Calculated properties

## monoclinic NbTaVC3 in Cm, no. 8
DFT (PBE) results
remark: doubtful: it includes the strain energy of another functional's geometry
energy relative to the C2/m order with 67% unlike pairs: 0.124 meV/atom

## trigonal Ta5NbC6 in P-3m1, no. 164
PET-OMAD-S (machine-learned potential) results
bulk modulus: 301 GPa

## tetragonal Sn2PbBaO6 in P4/mmm, no. 123
PBE+U results
calculated smallest direct gap: 1.869 eV

## CeCo2SnGe in I4mm
DFT (PBE) results
energy of formation: -0.4 eV/atom

## trigonal SnSSe in P-3m1, no. 164, biaxially strained by -0.8% in the (0001) plane
GW (G0W0 from PBEsol) results
calculated smallest direct gap: 1.681 eV

## BaSrTiSnO6 in Pmmm, at 2.5 GPa
DFT (PBE) results
mean electron mass: 0.40 m_e

## trigonal SiGe in P3m1, no. 156, biaxially strained by -0.75% in the (0001) plane
Tersoff (force field) results
energy relative to the unstrained cell: 1.519 meV/atom
mean in-plane stress, positive in tension: -1.542 GPa

## orthorhombic AgNi in Cmmm, no. 65
DFT (PBEsol) results
density: 10.12 g/cm³
mean distance to the nearest neighbour: 2.600 Å
lattice constant a: 2.810 Å
lattice constant b: 4.448 Å
lattice constant c: 4.375 Å
mean distance from the Ni site to its 10 nearest neighbours: 2.654 Å

## InBiS3, atomically thin sheet, keeping the BiInSe3 lattice
HSE06+D4 results
remark: doubtful
ionization energy: 6.8 eV

## rhombohedral ZnSiN2 in R3m, no. 160, biaxially strained by -2.4% in the (0001) plane
DFT (PBEsol) results
remark: without LO-TO splitting
top optical phonon: 1029 cm-1

## monoclinic In3GaO6 in Cm, no. 8
r2SCAN meta-GGA results
remark: doubtful: it includes the strain energy of another functional's geometry
energy of formation: -1.8 eV/atom

## trigonal Ti4S3Se4Te in P3m1, no. 156
rev-vdW-DF2 results
density of states within about 0.4 eV of the Fermi level: 0.489 states/eV per atom

## MoTe2, atomically thin sheet, biaxially strained in plane by +4%
LAK results
calculated band gap: 0.8 eV

## FeCo3 in Cmmm, +1.5% uniaxial strain along [001]
BLYP results
net moment: 1.9 μB/atom

## rhombohedral SnPbZn2Li4 in R-3m, no. 166
SevenNet-l3i5 (machine-learned potential) results
elastic constant C11: 58.94 GPa
elastic constant C12: 23.95 GPa
elastic constant C13: 15.40 GPa
elastic constant C33: 65.44 GPa
elastic constant C44: 7.98 GPa

## ZrSi5C2Ge4 in Pm
DFT (PBEsol) results
density: 4.531 g/cm³
mean distance to the nearest neighbour: 2.131 Å
lattice constant a: 6.979 Å
lattice constant b: 3.058 Å
lattice constant c: 9.468 Å
β of the conventional cell: 97.93 °

## W3MoO12 in P4/mmm, -1% biaxial strain in the (110) plane
DFT-LDA results
strain normal to the (110) plane: 0.801 %

## monoclinic Zn3Mg4O7 in C2/m, no. 12, ordered C2/m structure with 43% unlike-atom pairs
PBE+D3 results
remark: doubtful: it includes the strain energy of another functional's geometry
energy of formation: -2.1 eV/atom

## wurtzite BN, biaxially strained by -2.25% in the (0001) plane
B3PW91 results
calculated smallest direct gap: 10.02 eV
expt.: BN (hexagonal (h-BN), P63/mmc): smallest direct gap 6.45 eV (film, doped, 300 K, photocurrent excitation spectroscopy)

## MgTiO3 in I4/mcm
rigid-ion Morse (force field) results
highest zone-centre vibration of the computed cell: 944.6 cm⁻¹

## Nb3TaCN3 in Pmm2
DFT (PBE) results
calculated band gap: 0.0 eV

## akimotoite (MgSiO3), under uniaxial strain of -2% in the [0001] direction
rigid-ion Morse (force field) results
remark: without LO-TO splitting
top optical phonon: 936 cm-1
expt.: unstrained MgSiO3 (R-3): highest zone-centre phonon 802 cm⁻¹ (powder, 293 K, Raman spectroscopy)

## rhombohedral MgGaInO4 in R3m, no. 160, ε_biax = +3% in the (0001) plane, all other strains zero
r2SCAN meta-GGA results
calculated smallest direct gap: 2.459 eV

## monoclinic Ge2Sb2S5 in Cm, no. 8
DFT (PBEsol) results
energy of formation: -0.3 eV/atom

## monoclinic Nb2Ta2AsP3 in C2, no. 5
DFT (PBE) results
remark: doubtful: it includes the strain energy of another functional's geometry
energy of formation: -0.9 eV/atom

## PtGe in F-43m
DFT (PBEsol) results
density of states within about 0.2 eV of the Fermi level: 0.425 states/eV per atom
mean Fermi velocity: 9.457 10⁵ m/s
elastic constant C11: 113.9 GPa
elastic constant C12: 115.7 GPa
elastic constant C44: -4.48 GPa

## tetragonal In8Ni2AuAg in P422, no. 89
DFT (PBE) results
remark: doubtful
density of states within about 0.4 eV of the Fermi level: 0.442 states/eV per atom

## rhombohedral HgGeO3 in R32, no. 155
DFT (PBEsol) results
remark: doubtful: it includes the strain energy of another functional's geometry
energy of formation: -1.0 eV/atom

## monoclinic GeSi2N4 in Cc, no. 9, under uniaxial strain of +0.5% in the [010] direction
HSE06@PBE results
calculated band gap: 4.7 eV

## ScLuTa2O8 in P2
DFT (PBE) results
mean distance from the Sc site to its 6 nearest neighbours: 2.152 Å

## tetragonal TaZrBa2O6 in P4/mmm, no. 123, under uniaxial strain of +1% in the [100] direction
DFT (PBE) results
volume: 15 Å³/atom

## trigonal Sn2Ti2S7Se in P3m1, no. 156, under uniaxial strain of -1.2% in the [1-100] direction
PBE+D3(BJ) results
volume: 21 Å³/atom